[GGA-PBEsol] Ge₃N₄ (space group I-43d, no. 220), -2.4% uniaxial strain parallel to [110] (remark: doubtful): directional harmonic mean hole mass ⟨1/mh*⟩⁻¹ = 1.524 m_e
[GLLB-SC] B₆P (space group R-3m, no. 166): electron effective mass m* = 0.37 m_e
[GGA-PBEsol] CoNiIn2 (space group P4/mmm), -2.4% biaxial strain in the (001) plane, other dimensions held: lowest optical phonon frequency at Γ (imaginary shown as negative) = 126.1 cm-1
[GGA-PBEsol] BiFeO₃ (space group R3m, no. 160): volume = 11.6 Å^3/atom; vs measured: BiFeO3 (R3c): volume 12.46 Å³/atom (298 K, diffraction)
[WC] IrCo₃ (space group P-6m2, no. 187): magnetic moment per atom = 1.33 μB/atom
[GGA-PBEsol] RhAuPb₄ (space group I422, no. 97): volume = 23.3 Å^3/atom
[GFN1-xTB (tight binding)] HfZrTi₂Se₈ (space group Pmm2, no. 25), biaxially strained by +2% in the (001) plane (remark: doubtful: the average over energy may be far from the value at the Fermi level itself, and can even change the other way): N(E) within ~0.4 eV of EF = 0.961 states/eV per atom
[r2SCAN+rVV10] GeOS (space group P4/nmm, no. 129): volume = 13.8 Å^3/atom
[DFT-LDA] Co₂PtPd₂Si₅ (space group P4mm, no. 99): N(E) within ~0.2 eV of EF = 0.502 states/eV per atom
[HSEsol] PtSe (space group P4₂/mmc, no. 131): theoretical minimum vertical band gap = 1.156 eV
[HSE06@PBE] Mg₃CdZn₂O₆ (space group P3m1, no. 156), under 5 GPa: theoretical minimum vertical band gap = 3.404 eV
[PET-OMAD-S+D3(BJ) (machine-learned potential)] Al₄As₃Sb (space group R3m, no. 160), biaxially strained by +2.4% in the (10-10) plane: strain energy = 10.19 meV per atom, mean in-plane stress σ∥ (positive = tensile) = 2.842 GPa
[GGA-PBEsol] TlBiS2 (space group R-3m), -2.4% uniaxial strain along [11-20]: average Poisson strain = 0.791 %
[GGA-PBEsol] CSn₂N₄ (space group Pm, no. 6): avg. NN distance at the C site (4 neighbors) = 1.638 angstrom
[DFT-LDA] rocksalt AlAs: N(E) within ~0.2 eV of EF = 0.426 states/eV per atom, ⟨vF⟩ = 7.308 10⁵ m/s
[rVV10] InBN₂ (space group Cm, no. 8): density = 5.546 g cm⁻³, mean nearest-neighbor separation = 1.760 angstrom, a = 29.60 angstrom, unit cell dimension b = 2.768 angstrom, unit-cell edge length c = 4.494 angstrom, cell angle beta (conventional cell) = 91.95 °
[RPBE] Sr3Hf2SnO9 (space group P4/mmm): directional harmonic mean hole mass ⟨1/mh*⟩⁻¹ = 1.387 m_e
[DFT-LDA] NbSn3S4Se4 (space group Pm): N(E) within ~0.4 eV of EF = 0.334 states/eV per atom
[GGA-PBE] CuAg₂TeS₃Cl (space group Cm, no. 8): volume = 23.9 Å^3/atom
[r²SCAN] CuAl5 (space group P-3m1), -1.5% uniaxial strain along [0001] (remark: without LO-TO splitting): highest phonon wavenumber at q = 0 (without LO–TO splitting) = 358 cm-1
[GGA-PBEsol] LiAg7 (space group Fm-3m), +4.5% shear strain between [001] and [110]: strain energy = 6.281 meV per atom, shear component of the stress tensor = 2.625 GPa
[GW (G0W0 from PBE)] LiZnP (space group F-43m): theoretical minimum vertical band gap = 2.214 eV
[GGA-PBE] SnGeO4 (space group I41/a): Voigt–Reuss–Hill shear modulus = 42.26 GPa, aggregate Young's modulus Y (VRH) = 116.4 GPa, elastic stiffness constant C11 = 334.4 GPa, elastic stiffness constant C12 = 159.2 GPa, elastic stiffness constant C13 = 103.2 GPa
[PBE+U] BaGdAuSe₃ (space group Cmcm, no. 63): formation energy from the elements = -1.75 eV atom⁻¹